Mg₂Sc₂Pd₃Pt₉ in Cm, ordered, space group Cm, 33% unlike pairs; r2SCAN; calculated bandgap energy 0.0 eV
Ta₂ReS₂Se₄ in P3m1; LDA; reflectance (589 nm) 29.71 %; n at 589 nm 3.297; extinction coefficient k at 589 nm 0.546; n at 193 nm 2.108; extinction coefficient k at 193 nm 2.190
BaCu₂P₂ in P4/nmm, +3% equibiaxial strain in (001); r2SCAN (remark: doubtful); maximum distance from Cu to its first-shell neighbors 2.570 angstrom
PdTaF₆ in Fm-3m; SOGGA; enthalpy of formation -2.4 eV per atom
KNaPuCl6 in Cm; MACE-MPA-0 (machine-learned potential); volume 34 Å3/atom
Zr₄InCdC₂ in P-6m2; HSE06; calculated bandgap energy 0.0 eV
BeCN₂ in I-42d, +1.5% equibiaxial strain in (001); r2SCAN; CBM effective mass 0.90 m0
BiMnO3 in R3; MACE-MPA-0 (machine-learned potential) (remark: not the ground state; doubtful); volume 13 Å3/atom
Sn₄SeS₃ in Pm; HSE06; volume 26 Å3/atom
CoNi₂Pd in P4/mmm; PBEsol; K_MCA (> 0 for an easy axis) -0.486 MJ/m³; orbital magnetic moment μ_L of the most magnetic species 0.078 Bohr magnetons; ν_H 0.312; longitudinal wave velocity of the polycrystalline aggregate 5.839 km s⁻¹; transverse sound velocity v_t of the polycrystalline aggregate 3.050 km s⁻¹; elastic Debye temperature θ_D 449.8 K
Ir₃Se₂Te₄ in C2/m, under uniaxial strain of +1.5% in the [100] direction; PBEsol; volume 22 Å3/atom
PuS in Pm-3m; PBEsol; electronic DOS in a window of about ±0.2 eV centered on the Fermi energy 1.929 states/eV per atom; mean Fermi velocity ⟨v_F⟩ 1.098 10⁵ m/s; spin polarisation of the electronic states near the Fermi level 88.68 %; highest spin magnetic moment among all atomic sites 5.542 Bohr magnetons
Hf₄ZrSnN₈ in Amm2, under uniaxial strain of +2.4% in the [010] direction; HSE06; calculated bandgap energy 1.1 eV
C₆H₄BrNO in P2₁/c, at 6 GPa; r²SCAN+D3(BJ); volume 9 Å3/atom; vs experiment: C6H4BrNO (P21/c) at ambient pressure: volume 12.52 Å³/atom (290 K, diffraction)
Cd2InSbO6 in R3; TASK; CBM effective mass 0.23 m0
CsHg₂TlTe₄ in I222; DD-r²SCANH; calculated bandgap energy 1.8 eV
FeCoNi₄ in Pmmm; PBEsol+DMFT; maximum long-time d-shell magnetic moment in the paramagnetic phase 2.259 Bohr magnetons; maximum instantaneous local moment of a d shell 2.595 Bohr magnetons
ZrAl6 in Fm-3m; r2SCAN; density 3.231 g/cc; mean nearest-neighbor separation 2.844 angstrom; cell parameter a 8.043 angstrom; mean distance between the aluminum site and the 10 closest atoms 2.844 angstrom
Ca₂PtNiO₆ in R-3; mBEEF (remark: doubtful: it includes the strain energy of another functional's geometry); enthalpy of formation -1.8 eV per atom
CrMoF₆ in R-3; PET-OMat-S (machine-learned potential); volume 14 Å3/atom
Ru₂Ge₃ in C2/c; mBEEF; calculated bandgap energy 0.3 eV; vs experiment: Ru2Ge3 (tetragonal (high-temperature), P-4c2): band gap 0.34 eV (high-temperature phase, from resistivity, resistivity vs temperature)
Rb3NbO8 in I-42m; PBEsol; volume 17 Å3/atom
HfPtS₄ in P1, at 3 GPa; r²SCAN+rVV10; CBM effective mass 0.67 m0
MgScIr₄ in F-43m; LDA (VWN); calculated bandgap energy 0.0 eV